SiSn (space group #156), (11-20) biaxial strain, ε = +1% | MACE-MPA-0 (machine-learned potential) | E(ε) − E(0) 1.551 meV atom⁻¹ | ⟨σ∥⟩ (tension positive) 0.906 GPa
ZrGeO4 (zirconium germanate) (space group #65) | rigid-ion Morse (force field) (remark: without LO-TO splitting) | highest optical phonon frequency at Γ 956 1/cm [experiment: ZrGeO4 (I41/a): highest zone-centre phonon 802 cm⁻¹ (powder, Raman spectroscopy)]
TaWCN (space group #25), fixed TaNbCN cell | rVV10 | near-Fermi-level density of states (DOS, window half-width ≈ 0.2 eV) 0.134 states/eV per atom
Cd8S3Se5 (space group #12) | DFT-HSE06 | calculated VBM–CBM gap 0.6 eV
InBPAs (space group Pmm2) | PET-OMat-S (machine-learned potential) | softest optical mode frequency at q = 0 (negative if unstable) 85.03 1/cm
Sr3Ni6P2As4 (space group #71) | DFT-PBE | ΔEf -0.7 eV per atom
InGaAlP3 (space group #44), (001) biaxial strain, ε = +3% | DFT-PBEsol (remark: doubtful) | εs 13
W2TaReS8 (space group #187), uniaxially strained by +1% along [11-20] | r²SCAN+D3(BJ) | near-Fermi-level density of states (DOS, window half-width ≈ 0.4 eV) 0.311 states/eV per atom | spin polarization near the Fermi level 20.48 % | maximum atom-resolved spin moment 0.465 μB | E(ε) − E(0) 0.922 meV atom⁻¹ | stress along the uniaxial loading direction (positive for tension) 1.655 GPa
Si2GeO6 (space group C2) | DFT (LDA) (remark: doubtful) | reciprocal of the direction-averaged inverse hole effective mass 3.403 m_0
HfZrO4 (HZO) (space group #115), P = 9 GPa | AM05 | calculated VBM–CBM gap 4.2 eV
CoAl4O7 (space group #15) | PBE+U | total magnetic moment per atom 0.2 μB per atom
CdZnS2 (space group #156), uniaxially strained by -0.75% along [1-100] | WC | effective mass of electrons 0.13 m_0
ZrTi2SnS8, free-standing 2D crystal, under an in-plane biaxial strain of +1% | DFT-PBEsol | mean nearest-neighbour distance 2.443 angstrom | geometric thickness (center to center of the outermost atoms) 3.213 angstrom | shortest Ti–neighbor distance in the first coordination shell 2.343 angstrom | first-shell Ti bond distance (max.) 2.541 angstrom
L12 Cu3Au (space group #221) | DFT-PBEsol (remark: doubtful: it includes the strain energy of another functional's geometry) | ΔEf 0.0 eV per atom [experiment: formation enthalpy -29 kJ/mol, or -0.074 eV/atom (320 K)]
hexagonal Gd2O3 (space group P-3m1), +2% biaxial strain in the (0001) plane | DFT-HSE06 | maximum atom-resolved spin moment 6.846 μB
Hf3S2Se3Te (space group #156) | PBE+D3(BJ) (remark: doubtful) | near-Fermi-level density of states (DOS, window half-width ≈ 0.2 eV) 0.159 states/eV per atom